Computed values

At the PET-OMat-S (machine-learned potential) level, a (110)-oriented surface of Ta<sub>2</sub>NbC<sub>3</sub> (space group #139) (4.5 Å thin film) shows a surface energy of 1.4 J/m2.
At the DFT (PBEsol) level, a (110)-oriented surface of ScAlN<sub>2</sub> (space group #123) (4.3 Å thin film) shows an ionization energy of 3.6 eV.
According to optB88-vdW, an isolated sheet of FeOCl (space group #59) (2-layer) (remark: not the ground state) has a net magnetic moment of 1.4 μB/atom.
Experimentally, MoO3 (Pnma) has an ionisation energy of 9.5 eV. According to vdW-DF-cx, an isolated sheet of molybdite (MoO<sub>3</sub>) (1-layer) has an ionization energy of 8.3 eV.
At the DFT (PBEsol) level, a (001)-oriented surface of orthorhombic Ti<sub>3</sub>Sn (4.7 Å thin film) shows a mean distance to the nearest neighbour of 2.702 Å, a distance between the film's outermost nuclei of 2.975 Å and a shortest distance between two atoms of 2.636 Å.
According to HSEsol, zincblende SiGe has a computed smallest direct gap of 2.454 eV.
According to PBE+D3(BJ), a Bi_Mo center (site 2 of 2) in ReMo2WS8 (space group Pmm2) (1 out of 4) has a substitution energy of 6.0 eV.
According to DFT-LDA, a (110)-oriented surface of SnSi<sub>2</sub> (space group #141) (5.2 Å thin film) has a computed band gap of 0.0 eV.
According to DFT (PBEsol), the point defect Mo<sub>Ta</sub> in TaNbCo<sub>6</sub> (space group #123) (1/4 substitution) has a lattice constant a of 5.061 Å, a lattice constant c of 3.580 Å, a mean distance from the doped site to its 12 nearest neighbours of 2.501 Å and a change in volume per atom of -0.518 %.
At the DFT (PBEsol) level, a (11-20)-oriented surface of Cs<sub>2</sub>SnF<sub>6</sub> (space group #164) (9.4 Å thin film) shows a computed smallest direct gap of 5.226 eV.
According to RPBE, a (100)-oriented surface of ZrCuSiAs (space group #129) (5.5 Å thin film) has a work function of 4.4 eV.
In experiments on La4N2S3 (Pnnm), a = 6.42, b = 15.814, c = 4.099 Å (single crystal, single-crystal X-ray diffraction, on the paper's own axes). At the DFT (PBE) level, La<sub>4</sub>N<sub>2</sub>S<sub>3</sub> (space group #58) shows a lattice constant a of 6.805 Å, a lattice constant b of 15.59 Å, a lattice constant c of 4.082 Å, a density of 5.213 g/cm³, a mean distance to the nearest neighbour of 2.576 Å and a shortest distance between two atoms of 2.360 Å.
According to SevenNet-l3i5 (machine-learned potential), Au<sub>4</sub>Al<sub>5</sub>Ga<sub>3</sub> (space group #215) has a formation energy of -0.4 eV/atom.
At the r2SCAN meta-GGA level, the point defect Bi<sub>Sc</sub> in ScTaH<sub>2</sub> (space group #47) (25% Bi doping, -0.75% biaxial strain in the (001) plane ({001} in the parent tetragonal cell)) shows a density of states within about 0.4 eV of the Fermi level of 0.429 states/eV per atom.
At the PBE+U level, the (001) surface of rutile VO2 (space group P42/mnm) (4.3 Å film) (remark: doubtful) shows an electron affinity of 4.9 eV.
At the DFT (PBE) level, the point defect Se<sub>P</sub> (site 3 of 5) in In<sub>5</sub>GaP<sub>5</sub>Sb (space group #156) (doped with 20% selenium) (remark: doubtful) shows a net spin moment of the cell of 0.101 μB and a largest spin moment on one atom of 0.030 μB.